Simulation summary

| Compound | Symmetry | System | Theory | Remark | Result | measured |
|---|---|---|---|---|---|---|
| tetragonal zinc indium zirconium nitride (ZnIn₂ZrN₄) | I4̄ | in the ZnSc₂ZrN₄ lattice | PBEsol+U | - | calculated E_gap 1.4 eV | - |
| hexagonal hafnium zirconium oxide (Hf₅ZrO₆) | P6̄ | shear strain of +1.5% between the [11̄00] and [0001] directions | N12 | - | calculated E_gap 0.0 eV | - |
| Ga2H2IBr3 | P3m1 | - | LDA | - | D(E) averaged from about 0.2 eV below to about 0.2 eV above EF 0.432 states/eV per atom | - |
| rhombohedral lanthanum iridium hydride (LaIrH₆) | R3̄m | - | PBEsol | - | second-order elastic constant C13 41.95 GPa; second-order elastic constant C33 118.3 GPa; second-order elastic constant C44 43.79 GPa; Poisson's ratio (Hill) 0.233; polycrystalline P-wave velocity 4.238 km/s; transverse acoustic velocity vT in polycrystalline form 2.502 km/s | - |
| monoclinic hafnium zirconium nitride (Hf₂ZrN) | C2 | - | PET-OMat-S (machine-learned potential) | - | heat of formation -1.0 eV per atom | - |
| NbPO5 | P4/nmm | - | SevenNet-0 (machine-learned potential) | - | mean atomic volume 13 A^3/atom | NbPO5 (P4/n): volume 11.97 Å³/atom (298 K, diffraction) |
| monoclinic MgBe₂SeS₂ | Cc | +1.2% uniaxial deformation along [001] | r²SCAN | without LO-TO splitting | maximum zone-center phonon frequency (no LO-TO splitting) 550 cm⁻¹ | - |
| beta-Sn | I4₁/amd | - | PBEsol | - | min. optical phonon freq. at Γ (imag. as negative) 42.46 cm⁻¹ | - |
| hexagonal strontium phosphide (SrP) | P6̄m2 | - | r²SCAN | without LO-TO splitting | maximum zone-center phonon frequency (no LO-TO splitting) 324 cm⁻¹ | - |
| tetragonal lanthanum zirconium silicide (LaZrSi) | P4/nmm | - | r²SCAN | - | mean atomic volume 25 A^3/atom | - |
| trigonal hafnium titanium niobium nitride (Hf₂TiNbN₄) | P3m1 | - | MACE-MPA-0 (machine-learned potential) | - | arithmetic mean of the Voigt and Reuss shear moduli 165.8 GPa; aggregate Young's modulus Y (VRH) 416.8 GPa; second-order elastic constant C11 534.9 GPa; second-order elastic constant C12 172.9 GPa; second-order elastic constant C13 161.1 GPa; second-order elastic constant C33 511.9 GPa | - |
| monoclinic ordered Pt₃Si₁.₅Ge₀.₅ | C2/m | - | PBEsol | - | polycrystalline P-wave velocity 4.525 km/s; transverse acoustic velocity vT in polycrystalline form 2.083 km/s; elastic-constant Debye temperature TD 282.3 K | - |
| tetragonal Zr-Au-In compound ZrAuIn₂ | P4/mmm | - | r²SCAN | - | mean atomic volume 21 A^3/atom | - |
| orthorhombic tantalum zirconium nitride (Ta₂ZrN₃) | Ima2 | - | HSE06 | - | D(E) averaged from about 0.4 eV below to about 0.4 eV above EF 0.181 states/eV per atom | - |
| tetragonal Zr₄V₄SiGe₃ | I4mm | - | PET-MAD-S 1.6 (machine-learned potential) | - | heat of formation -0.8 eV per atom | - |
| monoclinic Y₂TeSeF₂ | C2/m | (010)-plane biaxial strain: +1%, cell clamped out of plane | r²SCAN | doubtful | mean clamped-ion dielectric constant 5.713; isotropically averaged refractive index n(λ → ∞) 2.390 | - |
| trigonal hafnium platinum sulfide (Hf₂PtS₆) | P3̄m1 | - | r²SCAN+D3(BJ) | - | mh* (harmonic average over directions) 0.997 m0 | - |
| monoclinic AsPS₃ | Pc | - | MS-PBEl | doubtful: it includes the strain energy of another functional's geometry | heat of formation -0.1 eV per atom | - |
| tetragonal beryllium copper aluminum telluride (Be₂CuAlTe₄) | I4̄2m | - | LDA | - | mean atomic volume 24 A^3/atom | - |
| orthorhombic Ta-Au-Ga compound Ta₂AuGa | Cmm2 | - | PBEsol | - | min. optical phonon freq. at Γ (imag. as negative) 24.25 cm⁻¹ | - |
| tetragonal ScBi₂O₄Br | P4/mmm | - | PBEsol | - | second-order elastic constant C13 35.92 GPa; second-order elastic constant C33 88.71 GPa; second-order elastic constant C44 26.86 GPa; Poisson's ratio (Hill) 0.273; polycrystalline P-wave velocity 4.172 km/s; transverse acoustic velocity vT in polycrystalline form 2.330 km/s | - |
| tetragonal barium tantalum tin oxide (Ba₂TaSnO₆) | P4/mmm | pressurized to 12 GPa | r²SCAN-L | - | mean atomic volume 13 A^3/atom | - |
| TiInSeS | R3m | on the lattice of ZrInSeS | r²SCAN | - | D(E) averaged from about 0.2 eV below to about 0.2 eV above EF 0.807 states/eV per atom; average vF 2.824 10⁵ m/s | - |
| Cs2ThSnS4 | P2/m | - | HSE06 | - | calculated E_gap 1.9 eV | - |